Computed values

AgInTeS (#24) by HSE06@PBE => computed E$_g$ (direct) 1.047 eV
trigonal Se (P3121) by GLLB-SC => computed E$_g$ (direct) 2.374 eV [observed: smallest direct gap 1.95 eV (at an unstated temperature)]
BaCu2TiS4 (I222) by PBEsol => computed E$_g$ (direct) 0.574 eV
La$_2$Hf$_2$O$_5$Se$_2$ (#139), +1.5% (001) biaxial strain by revTPSS => computed E$_g$ (direct) 2.013 eV
SnGe$_2$SiSe$_8$ (#81), +1% (100) biaxial strain by r2SCAN => computed E$_g$ (direct) 2.054 eV
Tl$_2$HCl (#123) by OFR2 => computed E$_g$ (direct) 1.502 eV
SnSiO$_4$ (#9) by PBE0@PBE => computed E$_g$ (direct) 5.870 eV
Cu2ZnIn2S5 (Cm) by SG4 (remark: doubtful: the gap is so narrow that the bands may be crossed or inverted) => computed E$_g$ (direct) 0.033 eV
LiAgPb$_2$S$_3$ (#8), at the lattice parameters of NaLiPb$_2$S$_3$ by HSE12s+SOC => computed E$_g$ (direct) 1.673 eV, harmonic average of the effective mass of holes over crystal directions 0.841 m_0
LiAgIn$_2$Se$_4$ (#82) by HSE06 => computed E$_g$ (direct) 1.804 eV, isotropic shear modulus μ (Hill approximation) 15.22 GPa, VRH-averaged elastic modulus E 40.44 GPa, elastic stiffness constant C$_{11}$ 50.72 GPa, elastic stiffness constant C$_{12}$ 31.74 GPa, elastic stiffness constant C$_{13}$ 34.16 GPa
stannite-type Cu₂HgSnTe₄ by PBE0 => computed E$_g$ (direct) 0.921 eV
Ba2LaSbO6 (Fm-3m), on the lattice of Ba2DySbO6 by r2SCAN => computed E$_g$ (direct) 5.086 eV
Ag3GeF7 (R3m), +3% uniaxial strain along [11-20] by evGW@r2SCAN => computed E$_g$ (direct) 4.301 eV
Pb3CdTe4 (R-3m) by GW (G0W0@r2SCAN) => computed E$_g$ (direct) 1.253 eV
Li$_9$BiSb$_2$ (#71) by DD-r2SCANH => computed E$_g$ (direct) 1.575 eV
AlB$_2$As$_3$ (#186) by HSEsol => computed E$_g$ (direct) 1.266 eV
C7H4BrNS (P21), at 1.5 GPa by r2SCAN+D3(BJ) => computed E$_g$ (direct) 2.448 eV
Cd$_6$S$_2$Se$_3$Te (#8), +0.8% (001) biaxial strain by GW (G0W0@r2SCAN) => computed E$_g$ (direct) 1.309 eV
C10H10O4Te2 (P-1) by GW (G0W0@r2SCAN) => computed E$_g$ (direct) 5.073 eV
33R-SiC, +2.4% (10$\bar{1}$0) biaxial strain by EV93 => computed E$_g$ (direct) 3.234 eV [observed: unstrained SiC (3C, F-43m): smallest direct gap 5.8 eV (X5v-X1c critical point transition, assigned with band calculation, reflectivity)]
SrZn$_7$O$_8$ (#156) by HSE06 => computed E$_g$ (direct) 2.643 eV
Hf2CN4 (P-3m1), +3% biaxial strain in the (0001) plane, other dimensions held by HSE06 => computed E$_g$ (direct) 3.574 eV, harmonic average of the effective mass of holes over crystal directions 1.006 m_0, average of the two in-plane principal stresses (tension taken as positive) 10.32 GPa
InAl3Sb3As (P3m1) by r2SCAN (remark: doubtful: the gap is so narrow that the bands may be crossed or inverted) => computed E$_g$ (direct) 0.132 eV
Pb$_3$ZrTi$_2$O$_9$ (#65), under 6 GPa pressure by evGW@r2SCAN => computed E$_g$ (direct) 3.254 eV
Ba4SbBr5 (C2/m) by r2SCAN => computed E$_g$ (direct) 1.986 eV
Pb$_5$S$_2$SeTe$_2$ (#107) by r2SCAN => computed E$_g$ (direct) 0.806 eV
CaP$_2$GeO$_6$ (#148), at the lattice parameters of CaB$_2$GeO$_6$ by AK13 => computed E$_g$ (direct) 4.641 eV
Yb$_2$O$_2$S (#164), under 12 GPa pressure by HSE06 (remark: 4f levels left out) => computed E$_g$ (direct) 4.450 eV, harmonic average of the effective mass of holes over crystal directions 0.793 m_0
Ge$_2$SeTe (#31), +1.2% (010) biaxial strain by r2SCAN+rVV10 => computed E$_g$ (direct) 0.816 eV
AlSe (P63mc) by GW (G0W0@r2SCAN) => computed E$_g$ (direct) 3.471 eV
GeZrO$_3$ (#160) by GW (G0W0@HSE06) => computed E$_g$ (direct) 5.472 eV
Al$_5$GaN$_5$As (#1), +2.4% (001) biaxial strain by r2SCAN => computed E$_g$ (direct) 1.304 eV